DFT results

| Compound | Space group | Case | Method | Mean atomic volume [Å3/atom] | lab value |
|---|---|---|---|---|---|
| NbVF6 (niobium vanadium fluoride) | I4/mmm | +1% uniaxial strain parallel to [110] | r2SCAN | 16.4 | - |
| Ta2SiGe | Amm2 | - | r2SCAN | 15.8 | - |
| Rb2AgRhH6 (rubidium silver rhodium hydride) | P-3m1 | biaxially strained by -4.5% in the (0001) plane | r2SCAN+D3(BJ)-ATM | 14.5 | - |
| NbNi intermetallic | P21/m | - | r2SCAN | 14.1 | - |
| Ta2CTe2 | R-3m | - | vdW-DF3-opt2 | 20.0 | - |
| K4Na2AsP | P-6m2 | - | r2SCAN | 31.3 | - |
| BeCdSe2 (beryllium cadmium selenide) | Cm | under 1 GPa pressure | PBEsol | 21.5 | - |
| Cu2PbSTeSe | P21 | - | PET-MAD-S 1.6 (machine-learned potential) | 25.2 | - |
| Hg8S6SeTe | R3m | - | PBEsol | 26.8 | - |
| La2NiZn | Amm2 | - | MS0 | 24.9 | - |
| Y2ZrN3 (yttrium zirconium nitride) | P-3m1 | - | mBEEF | 13.6 | - |
| Mg3CdS4 (magnesium cadmium sulfide) | P-4m2 | - | PBEsol+SOC | 23.1 | - |
| Hf2N2Se | P63/mmc | biaxially strained by +0.75% in the (0001) plane | r2SCAN | 15.1 | - |
| Au3Cu intermetallic | P4/mmm | - | r2SCAN | 16.0 | Au3Cu (Pm-3m): volume 17.07 Å³/atom (diffraction) |
| CdTi2C (cadmium titanium carbide) | R3m | - | HSE06 | 14.9 | - |
| Na2Tl3Br5 (sodium thallium bromide) | C2/m | - | r2SCAN | 32.7 | - |